Calculated properties

## MgSiP2 [Pna2_1]
r²SCAN results
remark: doubtful: it includes the strain energy of another functional's geometry
E_form: -0.5 eV per atom

## ordered In0.75Ga0.25Se [I-42m], +1% biaxial strain in the (001) plane, other dimensions held
CHGNet 0.3.0 (machine-learned potential) results
strain energy: 0.672 meV/atom
average in-plane stress (σ_xx + σ_yy)/2 (tensile > 0): 0.338 GPa

## TaSTe [P-6m2]
PBE+D3(BJ) results
E_form: -0.7 eV per atom

## wurtzite AlN [P63mc], -0.75% uniaxial strain along [11-20]
GGA-PBEsol results
calculated energy band gap: 4.1 eV
measured: unstrained AlN (2H, P63mc): band gap = 6.2 eV (direct)

## TaWAl6 [P4/mmm]
PET-MAD-S 1.6 (machine-learned potential) results
E_form: -0.3 eV per atom

## AsGa2BN4 [Pm]
GGA-PBE results
ρ: 5.494 g/cm^3
average nearest-neighbour interatomic distance: 1.772 Å
cell parameter a: 5.209 Å
b-axis length: 3.012 Å
unit-cell parameter c: 5.436 Å
conventional-cell β: 94.69 deg

## In4Ga3BN8 [Pm]
GGA-PBE results
volume per atom: 13 Å³ per atom

## ordered Ga0.75Al0.25Sb0.125As0.875 [P3m1]
GGA-PBEsol results
volume per atom: 23 Å³ per atom

## AuCuCd2Pb2 [F222], +3% uniaxial strain along [001]
GGA-PBE results
calculated energy band gap: 0.0 eV

## InB3N4 [C2/m], on the lattice of GaB3N4
optB88-vdW results
calculated energy band gap: 0.0 eV

## MnGaGe [P4/nmm], +1% biaxial strain in the (100) plane
GGA-PBE results
net magnetization: 0.7 μB/atom
measured: unstrained MnGaGe (Cu2Sb type, P4/nmm): saturation moment per atom = 0.553 μB

## PbSnP2 [P-6m2]
PET-MAD-S 1.6 (machine-learned potential) results
volume per atom: 27 Å³ per atom

## BaSnZr2O6 [I-42m]
HSE06@PBE results
calculated energy band gap: 3.7 eV

## Pd5NiGeSi2 [Amm2]
r²SCAN results
electronic density of states near the Fermi level (within about 0.2 eV): 0.209 states/eV per atom

## Rb4KNaAu2O2 [P4/mmm], -4.5% biaxial strain in the (001) plane, other dimensions held
GGA-PBEsol results
average in-plane stress (σ_xx + σ_yy)/2 (tensile > 0): -2.873 GPa

## BaHgSe2 [R-3m]
GGA-PBE results
E_form: -1.1 eV per atom

## SnWO5 [Pmc2_1]
WC results
calculated direct band gap: 1.525 eV

## HfMoO5 [C2/m], Cm order with 86% unlike pairs
WC results
direction-averaged hole mass m_h (harmonic mean): 1.989 m_0

## In5BN6 [P3m1]
GGA-PBEsol results
ρ: 6.609 g/cm^3
average nearest-neighbour interatomic distance: 2.007 Å
cell parameter a: 3.415 Å
unit-cell parameter c: 16.64 Å
mean distance d_avg of the 4 nearest atoms from the In site: 2.130 Å

## Li2GeS3 [Cmc21]
MACE-MPA-0+D3(BJ) (machine-learned potential) results
min. optical phonon freq. at Γ (imag. as negative): 68.03 cm-1

## Hf3Ni2Si3 [Cmcm]
GGA-PBE results
volume per atom: 15 Å³ per atom
measured: volume = 15.35 Å³/atom (diffraction)

## VSiC2 [P6_3mc]
PET-OMat-S (machine-learned potential) results
bulk modulus K: 191 GPa

## B2 InY [Pm-3m]
GGA-PBEsol results
remark: without LO-TO splitting
highest phonon wavenumber at q = 0 (without LO–TO splitting): 134 cm-1

## Mn3Co2Ni [Cmmm]
PET-OMat-S (machine-learned potential) results
E_form: -0.1 eV per atom